Simulation summary

Compound, Symmetry, Functional, Remark, Result, measured
tetragonal GdNbIr2Sb2, "I-42d, no. 122", r²SCAN, -, maximum local magnetic moment 7.04 μ_B; magnetisation μ_0M 0.00 T; energy gain of the FM state over the most stable alternative spin configuration -4 meV per magnetic atom, -
orthorhombic CrAsTe, "Pca21, no. 29", PBE, -, maximum local magnetic moment 2.82 μ_B; magnetisation μ_0M 0.54 T; energy gain of the FM state over the most stable alternative spin configuration 34 meV per magnetic atom, -
CoAlCrS4, Imma, r²SCAN, -, maximum local magnetic moment 2.68 μ_B; magnetisation μ_0M 0.00 T; energy gain of the FM state over the most stable alternative spin configuration -53 meV per magnetic atom, -
monoclinic RbMn2I3Br2, "C2, no. 5", r²SCAN, -, maximum local magnetic moment 4.27 μ_B; magnetisation μ_0M 0.00 T; energy gain of the FM state over the most stable alternative spin configuration -37 meV per magnetic atom, -
trigonal Li7NiN2, "P3m1, no. 156", r²SCAN, -, maximum local magnetic moment 0.67 μ_B; magnitude of the spin polarization at the Fermi level 88 %, -
Mn4Pt5Ga, Amm2, PBE, -, maximum local magnetic moment 3.53 μ_B; magnetisation μ_0M 0.00 T; magnitude of the spin polarization at the Fermi level 0.0 %; energy gain of the FM state over the most stable alternative spin configuration -212 meV per magnetic atom, -
CaFeO4, I41/amd, r²SCAN+U, -, maximum local magnetic moment 1.38 μ_B; magnetisation μ_0M 0.00 T; energy gain of the FM state over the most stable alternative spin configuration -17 meV per magnetic atom, -
Mn4AsF5, C2, r²SCAN+U, -, maximum local magnetic moment 4.16 μ_B; magnetisation μ_0M 0.00 T; energy gain of the FM state over the most stable alternative spin configuration -28 meV per magnetic atom, -
orthorhombic yttrium chromite, -, r²SCAN, -, maximum local magnetic moment 2.34 μ_B; magnetisation μ_0M 0.00 T; energy gain of the FM state over the most stable alternative spin configuration -34 meV per magnetic atom, "ordered moment 2.45 μB (for Cr, at 12 K, by neutron diffraction, on a powder)"
rhombohedral Zr2Fe3Al, "R-3m, no. 166", r²SCAN, -, maximum local magnetic moment 2.42 μ_B; magnetisation μ_0M 0.00 T; magnitude of the spin polarization at the Fermi level 0.0 %; energy gain of the FM state over the most stable alternative spin configuration -10 meV per magnetic atom, -
tetragonal VSbOF5, "I4mm, no. 107", r²SCAN+U, -, maximum local magnetic moment 0.72 μ_B; magnetisation μ_0M 0.07 T; energy gain of the FM state over the most stable alternative spin configuration 0.0 meV per magnetic atom, -
orthorhombic Cr5As3, "Pnma, no. 62", r²SCAN+rVV10, the magnetic order is undecided, maximum local magnetic moment 3.37 μ_B; magnetisation μ_0M 0.34 T; magnitude of the spin polarization at the Fermi level 35 %; energy gain of the FM state over the most stable alternative spin configuration -203 meV per magnetic atom, -
monoclinic TlFeTe2, "C2/m, no. 12", r²SCAN+rVV10, -, maximum local magnetic moment 3.23 μ_B; magnetisation μ_0M 0.00 T; energy gain of the FM state over the most stable alternative spin configuration -297 meV per magnetic atom, -
hexagonal LuIr2Be3, "P6/mmm, no. 191", r²SCAN, -, maximum local magnetic moment 0.13 μ_B; magnetisation μ_0M 0.08 T; magnitude of the spin polarization at the Fermi level 32 %; energy gain of the FM state over the most stable alternative spin configuration 6 meV per magnetic atom, -
LiCoSbO4, P4122, r²SCAN+U, -, maximum local magnetic moment 2.50 μ_B; magnetisation μ_0M 0.00 T; energy gain of the FM state over the most stable alternative spin configuration -6 meV per magnetic atom, -
tetragonal Li2FePdO4, "I-4m2, no. 119", r²SCAN, -, maximum local magnetic moment 3.82 μ_B; magnetisation μ_0M 0.00 T; magnitude of the spin polarization at the Fermi level 0.0 %; energy gain of the FM state over the most stable alternative spin configuration -188 meV per magnetic atom, -